At the hybrid DFT (HSE06) level, hexagonal Nb₄VSe₈ (space group P6₃/mmc) (at 2 GPa) shows a magnetic moment of 0.2 μB per atom.
At the hybrid DFT (HSE06) level, tetragonal tin disulfide (SnS₂) (space group I-42d) shows a computed bandgap energy of 2.9 eV. Experimentally, SnS2 (CdI2 type, berndtite, P-3m1) has a band gap of 2.2 eV.
According to GW (G₀W₀@PBEsol), cubic GaAl₃N₄ (space group P-43m) (+1.8% shear strain between [001] and [110]) has a computed bandgap energy of 4.7 eV. As measured, Al0.75Ga0.25N (alloy, wurtzite, P63mc) has a band gap of 5.25 eV (film, 300 K, deep-UV photoluminescence).
At the DFT (PBEsol) level, orthorhombic BaSrZr₂O₆ (space group Imm2) shows an average volume per atom of 14 Å³ per atom.